Calculations on As2SSc3 [P-3m1] with PET-MAD-S 1.6 (machine-learned potential) yield a mean atomic volume of 19.6 Å³/atom.

With r2SCAN meta-GGA, we obtain for Co4NbP4Ta3 [Pm] a mean atomic volume of 12.5 Å³/atom.

With r2SCAN meta-GGA, we obtain for Nb4Co4SiGe3 [P-43m] a mean atomic volume of 15.0 Å³/atom.

With PET-OMAD-S (machine-learned potential), we obtain for CdMgSSe [Cm] a mean atomic volume of 25.3 Å³/atom.

With DFT (PBEsol), we obtain for GaNiSc2 [P4/mmm] a mean atomic volume of 16.7 Å³/atom.

With r2SCAN meta-GGA, we obtain for AsCoMg [Pnma] a mean atomic volume of 14.4 Å³/atom.

With r2SCAN meta-GGA, we obtain for Ca6FNSi2 [Fm-3m] a mean atomic volume of 21.7 Å³/atom.

With r2SCAN+rVV10, we obtain for CoSiZr2 [Pmc2_1] a mean atomic volume of 17.1 Å³/atom.

Calculations on ClFHNa3 [C2/m] with SevenNet-l3i5 (machine-learned potential) yield a mean atomic volume of 17.0 Å³/atom.

With MACE-MPA-0+D3(BJ) (machine-learned potential), we obtain for GeO8Ti2Zr [Cmm2] a mean atomic volume of 10.9 Å³/atom.

Calculations on CoO4V [C2/m] with HSE06 hybrid DFT yield a mean atomic volume of 10.5 Å³/atom.

With DFT (PBEsol), we obtain for Mg2MnPd3 [P-3m1] (remark: not the ground state) a mean atomic volume of 15.1 Å³/atom.

Calculations on CoNi2Pt [I-4m2] with r2SCAN meta-GGA yield a mean atomic volume of 12.0 Å³/atom.

Calculations on KLaYMnO5 [Imm2] with SevenNet-0 (machine-learned potential) yield a mean atomic volume of 14.8 Å³/atom.

Calculations on Rh2InSn [I4/mmm] with WC yield a mean atomic volume of 16.9 Å³/atom.

With r2SCAN+D3(BJ), we obtain for S6Ta2W [C2/m] a mean atomic volume of 18.9 Å³/atom.

With MACE-MPA-0 (machine-learned potential), we obtain for Cu2GeHgS2Te2 [Fmm2] a mean atomic volume of 25.1 Å³/atom.

Calculations on AgCuGaInSe2Te2 [C2] with r2SCAN meta-GGA yield a mean atomic volume of 27.6 Å³/atom.

With r2SCAN meta-GGA, we obtain for F6KOs [R-3m] a mean atomic volume of 15.0 Å³/atom. As measured, F6KOs (R-3) has a volume of 15.14 Å³/atom (diffraction).

Calculations on Ag2O5Ru [I4mm] with MACE-MPA-0+D3(BJ) (machine-learned potential) yield a mean atomic volume of 14.8 Å³/atom.

Calculations on InPd2Th2 [P4/mbm] with r2SCAN meta-GGA yield a mean atomic volume of 24.0 Å³/atom.

Calculations on PtSSe [Cm] with BEEF-vdW yield a mean atomic volume of 22.8 Å³/atom.

Calculations on CdMgSn8Te10 [P4/m] with DFT (PBEsol) yield a mean atomic volume of 30.2 Å³/atom.

Calculations on Ag6Au3In2 [C2/m] with r2SCAN meta-GGA yield a mean atomic volume of 18.1 Å³/atom.

With r2SCAN meta-GGA, we obtain for Al2In2Mo2Sc [Imm2] a mean atomic volume of 18.3 Å³/atom.

Calculations on Ti6Ga2N [P4/mmm] with PET-OMAD-S (machine-learned potential) yield a mean atomic volume of 14.4 Å³/atom.

With HSE06 hybrid DFT, we obtain for Br2I2In2Sn [C2/m] a mean atomic volume of 39.2 Å³/atom.

Calculations on GeHfN2O [Cc] with DFT (PBEsol) yield a mean atomic volume of 17.2 Å³/atom.

With SevenNet-0 (machine-learned potential), we obtain for Br5ClRb2Zr [I4mm] a mean atomic volume of 36.1 Å³/atom.

With DFT (PBEsol), we obtain for AgCu2PSe4 [I-42m] a mean atomic volume of 21.3 Å³/atom.

Calculations on AsCa2CdPZn [Pm] with HSE06 hybrid DFT yield a mean atomic volume of 23.8 Å³/atom.

With DFT (PBEsol), we obtain for wurtzite CdSe [P63mc] a mean atomic volume of 28.2 Å³/atom. Experiment gives it a volume of 28.05 Å³/atom (diffraction).